Simulation summary

According to DFT-PBE, NaSbO3 (space group P4/mbm) has an energy of formation of -1.50 eV/atom.
According to DFT-PBE, argutite (GeO2) has a volume of 9.7 Å³/atom. Measurements on it find a volume of 9.23 Å³/atom (diffraction).
According to DFT-PBEsol, GeSi3 (space group Imm2) has a lowest optical phonon at the zone centre (negative if imaginary) of 70.74 cm⁻¹.
According to PET-OMat-S (machine-learned potential), Pd2InAs (space group Pmn21) (remark: without LO-TO splitting) has a top optical phonon of 216 cm-1.
At the GFN1-xTB (tight binding) level, AlB5N6 (space group Amm2) (1 GPa) shows a volume of 10.0 Å³/atom.
According to r2SCAN+rVV10, In8SeSTe6 (space group Cmm2) (4.5 GPa) has a volume of 26.8 Å³/atom.
At the PBE+D3(BJ) level, Ca2MgZn3O6 (space group R3) (under biaxial strain of -1% in the (0001) plane) shows a mean electron mass of 0.26 m_e.
According to rigid-ion Morse (force field), Li2Al2SiGe3O12 (space group P1) (-1.6% [100] uniaxial strain) has a volume of 10.6 Å³/atom.
According to DFT (r2SCAN), CuH2N (space group I-4) (2 GPa) has a mean electron mass of 1.49 m_e.
At the DFT-PBEsol level, CuPt-ordered InGaSb2 (space group R3m) shows a volume of 31.6 Å³/atom.
According to hybrid DFT (HSE06), YScAlN3 (space group Cm) has a computed band gap of 1.43 eV.
According to PBE+D3(BJ), Bi2OSe2 (space group P4/nmm) has a bulk modulus of 64 GPa.
According to DFT-PBEsol, CdIn2O4 (space group Imma) (under biaxial strain of -0.75% in the (001) plane) has an energy relative to the unstrained cell of 0.740 meV/atom and a mean in-plane stress, positive in tension of -1.020 GPa.
According to MEAM (force field), NiAl7 (space group I4/mmm) (under biaxial strain of +1.2% in the (001) plane) (remark: without LO-TO splitting) has a top optical phonon of 385 cm-1.
At the DFT-PBE level, MgZn3O4 (space group P3m1) (-3% [0001] uniaxial strain) shows a computed smallest direct gap of 1.194 eV. In experiments on Mg0.25Zn0.75O (alloy, wurtzite, P63mc), the band gap is 3.8 eV (film, 300 K, optical absorption).
According to DFT (r2SCAN), SnPbSi4Ge6 (space group Pm) (-3% biaxial strain in the (010) plane) has a longest distance from Ge to its first shell of neighbours of 2.656 Å and a strain normal to the (010) plane of 1.655 %.
According to DFT-PBE, Zn2ZrTiO6 (space group C2/m) (+2% biaxial strain in the (001) plane) has a computed smallest direct gap of 2.581 eV.
At the DFT-PBEsol level, B3 TiC shows a computed band gap of 0.35 eV.
According to DFT-PBE, Li2TaSbO6 (space group R-3) has a hole mass (harmonic mean over directions) of 2.277 m_e, a shear modulus (Hill average) of 103.4 GPa, a Young's modulus (Hill average) of 252.2 GPa, an elastic constant C11 of 273.6 GPa and an elastic constant C12 of 58.42 GPa.
At the PW91+U level, CaTa2O6 (space group P42/mnm) shows a hole mass (harmonic mean over directions) of 2.658 m_e.
According to DFT-PBE, TaSbO5 (space group Cmcm) has a lattice constant a of 3.896 Å, a lattice constant b of 13.14 Å, a lattice constant c of 7.710 Å, a density of 6.438 g/cm³ and a mean distance to the nearest neighbour of 1.938 Å.
According to DFT-PBE, CuInIr4O8 (space group F-43m) (+2.4% [110] uniaxial strain) has a density of 10.08 g/cm³, a mean distance to the nearest neighbour of 2.098 Å, a shortest distance from Ir to its first shell of neighbours of 2.075 Å, a longest distance from Ir to its first shell of neighbours of 2.103 Å and a mean transverse strain of -0.939 %.
At the GFN1-xTB (tight binding) level, ZrMo3S8 (space group Pmm2) (remark: doubtful: it relaxed to a cell whose proportions differ from the given one's by over 8%) shows a shear modulus (Hill average) of 20.34 GPa and a Young's modulus (Hill average) of 53.99 GPa.
At the DFT-PBE level, Hg3ZnS2Se2 (space group I4/mmm) (constrained to the Cd3ZnS2Se2 lattice) shows a mean distance to the nearest neighbour of 2.647 Å and a mean distance from the Hg site to its 6 nearest neighbours of 2.819 Å.